DFT results

Cs3FeF6 (Fm-3m) was studied in PBE+U, where its cell volume per atom equals 22.3 A^3/atom.

SnGeO2 (Cmc21) was studied in LDA, where its effective mass of electrons equals 0.35 m_0.

Within PBEsol, Cd2SSe (Pmc2_1, orthorhombic) (Pmc21 ordering, 67% unlike pairs) is found to have a calculated band gap of 0.65 eV.

Within PBE, bcc K is found to have a cell volume per atom of 70.9 A^3/atom. In experiments on it, the volume is 71.77 Å³/atom (66 K, diffraction).

Within LAK, Fe4N (Pm-3m, cubic) is found to have a magnetic moment per atom of 2.17 μB per atom. As measured, it has a saturation moment per atom of 1.78 μB (cubic, low temperature).

Within rigid-ion Morse (force field), ZnMgO2 (P3m1, trigonal) (+0.5% (0001) biaxial strain) is found to have a cell volume per atom of 11.9 A^3/atom.

Within r2SCAN, Ba2TiTaO6 (P4/mmm) is found to have a density of states within about 0.2 eV of the Fermi energy of 0.221 states/eV per atom.

Sn3SeTe2 (P-3m1, trigonal) (-1.5% (0001) biaxial strain) was studied in PET-OMAD-S (machine-learned potential) (remark: without LO-TO splitting), where its maximum zone-center phonon frequency (no LO-TO splitting) equals 138 cm^-1.

Pt3MgO6 (Cmmm, orthorhombic) was studied in MACE-MPA-0 (machine-learned potential), where its ΔEf equals -1.11 eV/atom.

Within SevenNet-l3i5+D3(BJ) (machine-learned potential), A-type Lu2O3 (P-3m1, trigonal) is found to have a ΔEf of -3.72 eV/atom. When Lu2O3 (C-type, Ia-3) is measured, the formation enthalpy is -3.893 eV/atom.

Within SevenNet-l3i5 (machine-learned potential), OsCoSb4 (P2/m) is found to have a cell volume per atom of 21.1 A^3/atom.

Au2HgN (P4/mmm, tetragonal) was studied in PBEsol, where its lowest optical-branch frequency at the BZ center (negative for an imaginary mode) equals -82.38 cm^-1.

rock salt SrTe (Fm-3m, cubic) was studied in PBE, where its ε(0) equals 11.9.

Mo4TiTe6Se4 (P3m1, trigonal) was studied in rev-vdW-DF2, where its cell volume per atom equals 23.4 A^3/atom.

zinc-blende AlP (F-43m) (-2.4% biaxial strain in the (110) plane) was studied in SevenNet-l3i5+D3(BJ) (machine-learned potential), where its strain energy equals 13.01 meV/atom and its half-trace of the in-plane stress tensor (compression negative) equals -4.351 GPa.

Within PBEsol, Ga8P7As (Cm, monoclinic) (remark: doubtful) is found to have an effective mass of electrons of 0.24 m_0.

Within SevenNet-l3i5 (machine-learned potential), a 2D sheet of MoS2 (in-plane εxx = εyy = +1.6%) is found to have a lowest optical-branch frequency at the BZ center (negative for an imaginary mode) of 242.5 cm^-1.

Ge15Si (P3m1, trigonal) (-1.2% (0001) biaxial strain) was studied in LDA, where its calculated band gap equals 0.00 eV.

Within vdW-DF2, Al3P2As (I-4m2) is found to have a bulk modulus B0 of 66 GPa.

Within HSE06, Si3CO8 (C2, monoclinic) is found to have a calculated band gap of 7.70 eV.

Within rigid-ion Morse (force field), cubic ZrBaO3 (+1.2% (110) biaxial strain) is found to have a lowest optical-branch frequency at the BZ center (negative for an imaginary mode) of 125.7 cm^-1.

Within MACE-MPA-0 (machine-learned potential), Ca5Ga2As6 (Pbam) (at 2 GPa) is found to have a cell volume per atom of 23.6 A^3/atom. When Ca5Ga2As6 (Pbam) at ambient pressure is measured, the volume is 23.90 Å³/atom (diffraction).

Zn3Na2Te4 (P-43m, cubic) was studied in LDA, where its ΔEf equals -0.40 eV/atom.

Within RPBE, In3AlN4 (P-43m) is found to have a cell volume per atom of 14.8 A^3/atom.

Within PBE+D3(BJ), SbVBr8 (P2, monoclinic) (-1.5% (010) biaxial strain) is found to have a unit cell dimension a of 6.326 angstrom, a cell length b of 7.743 angstrom, a c lattice constant of 6.464 angstrom, a theoretical density of 4.491 g/cc, a nearest-neighbor distance averaged over all atoms of 2.479 angstrom and a shortest bond length from V to its first coordination sphere of 2.320 angstrom.

Sn3C2Ge (P3m1, trigonal) (-3.6% (0001) biaxial strain) was studied in PBEsol, where its unit cell dimension a equals 3.614 angstrom, its c lattice constant equals 20.36 angstrom, its theoretical density equals 6.527 g/cc, its nearest-neighbor distance averaged over all atoms equals 2.271 angstrom, its shortest bond length from C to its first coordination sphere equals 2.179 angstrom and its d_max from C to its first coordination shell equals 2.250 angstrom.

Within MACE-MPA-0 (machine-learned potential), PbAlAg6 (Pmm2, orthorhombic) is found to have a bulk modulus B0 of 66 GPa.

Within revPBE, rock salt CrN (Fm-3m, cubic) (remark: not the ground state) is found to have a θD from elastic constants of 687.6 K.

Within LDA, calomel (HgCl) is found to have a single-crystal elastic constant C13 of 27.33 GPa, a single-crystal elastic constant C33 of 85.27 GPa, a single-crystal elastic constant C44 of 11.40 GPa and a Poisson's ratio (Voigt–Reuss–Hill average) of 0.373. When it is measured, the C13 is 15.6 GPa, the C33 is 80.4 GPa (calomel, single crystal, 293 K), the C44 is 8.5 GPa and the Poisson's ratio is 0.351 (tetragonal, single crystal, 298 K, isotropic Hill average from single-crystal elastic constants, Brillouin scattering).

Bi2IrCoO6 (P4mm) was studied in rev-vdW-DF2, where its ΔEf equals -0.97 eV/atom.

Ti4Ca2SrBaO12 (I4/mmm, tetragonal) (+2% (001) biaxial strain) was studied in CHGNet 0.3.0 (machine-learned potential), where its cell volume per atom equals 12.5 A^3/atom.

Within LAK, lanarkite-type MoPb2O5 (+1% uniaxial deformation along [010]) is found to have a harmonic average of the effective mass of holes over crystal directions of 2.119 m_0.